ZnPbPSb in Pmm2, #25 by GGA-PBEsol → DOS near EF (about ±0.2 eV) 0.161 states/eV per atom, average vF 4.629 10⁵ m/s
ordered GaTe₀.₅Se₀.₅ in P3m1, #156, P3m1-ordered, unlike-pair fraction 17% by PBE+D3(BJ) → E_form -0.42 eV atom⁻¹
HfTiZr2O8 in P-42m by optB88-vdW → calculated band gap 3.33 eV
In₆Se₅S, two-dimensional crystal, in-plane strain: +1.2%, biaxial by GLLB-SC → calculated band gap 2.68 eV
ordered In₀.₅Ga₁.₅BN₃ in P3m1, #156 by GGA-PBEsol → D_calc 5.860 g/cc, nearest-neighbor distance averaged over all atoms 1.776 Å, lattice parameter a 3.042 Å, cell length c 15.20 Å, average distance from the B site to its 4 nearest neighbors 1.750 Å
antimony tritelluride (Sb₂Te₃) in Immm, #71, at 2 GPa by PBE+D3(BJ) → V/N 29.5 A^3/atom [measured: Sb2Te3 (R-3m) at ambient pressure: volume 31.97 Å³/atom (302 K, diffraction)]
Fe3Si in P63/mmc by GGA-PBEsol → V/N 10.7 A^3/atom [measured: Fe3Si (Fm-3m): volume 11.24 Å³/atom (diffraction)]
SbScSe₂Te in R3m, #160 by PET-OMAD-S+D3(BJ) (machine-learned potential) → K0 52 GPa
InGaNAs in Pmm2 by PET-OMat-S (machine-learned potential) → Hill shear modulus 31.05 GPa, Hill Young's modulus EH 82.50 GPa
K4AgInH8 in Cmmm by PET-OMAD-S (machine-learned potential) → K0 12 GPa
ordered InSe₀.₅S₀.₅, two-dimensional crystal by PW91 (remark: doubtful) → CBM depth below vacuum 4.78 eV
double perovskite Ba₂NaOsO₆ by GGA-PBE → DOS near EF (about ±0.2 eV) 0.499 states/eV per atom, spin polarization near EF 42.55 %, maximum spin magnetic moment on a single atom 0.383 μ_B
Pb2MnO4 in Fmmm by GGA-PBEsol → lattice parameter a 5.321 Å, b-axis lattice constant 5.324 Å, cell length c 12.85 Å, D_calc 9.730 g/cc, nearest-neighbor distance averaged over all atoms 2.102 Å
Zn₃PSb in Pmm2, #25, (001) biaxial strain, ε = +2.4% by GGA-PBE → DOS near EF (about ±0.2 eV) 0.180 states/eV per atom
arsenic(III) telluride (As₂Te₃), two-dimensional crystal by rSCAN → CBM depth below vacuum 3.71 eV
SnMgGe₂N₄ in Cm, #8, (001) biaxial strain, ε = +1.2% by GGA-PBEsol (remark: doubtful) → directionally averaged hole effective mass (harmonic mean) 0.860 mₑ
MgCdCrO₄ in Imma, #74 by PBE+U → V/N 12.1 A^3/atom
Ca₂Mn₂SbAs₂ in C2/m, #12 by GGA-PBE → lattice parameter a 15.76 Å, b-axis lattice constant 4.216 Å, cell length c 11.95 Å, β angle of the conventional unit cell 124.5 degrees
GeSi5N8 in I-4, +3% biaxial strain in the (110) plane by PET-OMAD-S+D3(BJ) (machine-learned potential) → V/N 10.2 A^3/atom
LiVF3 in R-3 by GGA-PBEsol → lattice parameter a 4.828 Å, cell length c 15.07 Å, D_calc 3.762 g/cc, nearest-neighbor distance averaged over all atoms 1.933 Å
ordered Ba₀.₅Sr₀.₅HfO₃ in Fm3̄m, #225 by WC → E_form -3.40 eV atom⁻¹
CdSnGe₂O₇ in C2, #5, (001) biaxial strain, ε = -2.4% by MACE-MPA-0+D3(BJ) (machine-learned potential) → V/N 12.8 A^3/atom
Ga₅AlN₆ in P3m1, #156, (101̄0) biaxial strain, ε = -1.2% by SevenNet-0 (machine-learned potential) → E(ε) − E(0) 3.504 meV/atom, average in-plane stress (tensile positive) -4.091 GPa
GeSSe, two-dimensional crystal, in-plane strain: +1.6%, biaxial by RPBE+D3 → calculated minimum direct energy gap 0.763 eV